Simulation summary

Task: estimate the PBE result for NaBiO2 (space group P4mm, tetragonal) (P = 2.5 GPa).
Answer: volume 15 A^3/atom
Measurements on NaBiO2 (C2/c) at ambient pressure find a volume of 15.60 Å³/atom (diffraction).

Q: What does PBEsol give for spinel MgRh2O4?
A: The volume is 11 A^3/atom.
When it is measured, the volume is 11.08 Å³/atom (diffraction).

Q: What does LDA+U give for ZnCr2O4 (space group I4_1/amd, tetragonal)?
A: The effective mass of electrons is 0.84 m₀.

Q: What does PBE give for Ti2InC (space group P6_3/mmc, hexagonal)?
A: The near-Fermi-level density of states (DOS, window half-width ≈ 0.2 eV) is 0.317 states/eV per atom.